Calculated properties

| Crystal | Space group | Functional | Compression modulus [GPa] | measured |
|---|---|---|---|---|
| cubic TlMnCl₃ | - | DFT-r2SCAN | 39 | - |
| B1 RbF | - | LAK | 36 | bulk modulus 28 GPa (single crystal, from single-crystal elastic constants) |
| bcc Ta | - | vdW-DF2 | 182 | bulk modulus 193 GPa |
| terbium iron garnet (Tb₃Fe₅O₁₂) | - | DFT (LDA) | 175 | - |
| Ge | - | DFT-PBE | 59 | bulk modulus 77.2 GPa (diamond, 298 K) |
| brownmillerite Ca₂Fe₂O₅ | - | PET-OMat, Reuss's bound at 300 K, on a structure that the potential relaxed and DFT didn't | 111 | - |
| cubic Al2 Mn3 O12 Si3 | Ia3̄d | revPBE | 149 | bulk modulus 174.2 GPa (spessartine) |
| cubic Ni1 O1 | Fm3̄m | B3LYP | 196 | bulk modulus 191 GPa |